## ordered In0.2Al0.8P0.8Sb0.2 [Imm2]
r2SCAN+D3(BJ) results
effective mass of electrons: 0.38 m_e

## Ga5InTe3Se3 [Cm], sheet, 1 layer
HSE06+D3 results
cleavage energy: 0.19 J/m²

## ordered PtS0.75Se1.25, substitutional Bi impurity at the Pt site (Bi_Pt) (site 4 of 4) in a sheet, 25% Bi
LAK results
calculated occupied-unoccupied gap: 0.000 eV

## thortveitite-type Co2As2O7, (110) surface plane, 14.9 Å film
GGA-PBEsol results
maximum site-projected spin moment: 2.553 μB

## ScTe [P4/nmm]
HSE06 results
DOS within ~0.2 eV of E_F: 0.507 states/eV per atom
average Fermi velocity: 4.619 10⁵ m/s

## VPd [P4/nmm], (001) surface, 17.8 Å film
r²SCAN results
mean nearest-neighbor separation: 2.577 Å
film thickness t from the outermost nuclear positions: 16.44 Å
min. internuclear distance: 2.568 Å

## MoTi4HfN6 [C2/m], (100) surface plane, 9.1 Å film
GGA-PBEsol results
surface formation energy: 2.68 J/m²

## alpha′-InAg3, substitutional Cu impurity at the In site (Cu_In), 1 in 8
HISS results
DOS within ~0.4 eV of E_F: 0.241 states/eV per atom

## ZrCl2I2 [P2/c], neutral interstitial Cu (Cu_i), 30-atom cell
r2SCAN+D3(BJ) results
remark: doubtful: the run may have ended in a false, metastable or unconverged electronic or spin state
net spin magnetization integrated over the cell: 0.002 μB
maximum site-projected spin moment: 0.174 μB

## vacancy-ordered double perovskite Cs2TeBr6 [Fm-3m], substitutional Cl impurity at the Br site (Cl_Br), 1 in 24
DSH results
calculated largest energy gap near the Fermi level: 3.692 eV
calculated occupied-unoccupied gap: 3.692 eV
expt.: undoped Cs2TeBr6 (Fm-3m): optical gap 2.68 eV (powder, UV-visible absorption)

## Ir5Ru4 [I4/mmm]
r²SCAN results
DOS within ~0.4 eV of E_F: 0.895 states/eV per atom

## Al3Cr [P6_3/mmc], (0001) surface plane, 4.5 Å film
WC results
magnetic moment: 0.62 μ_B/atom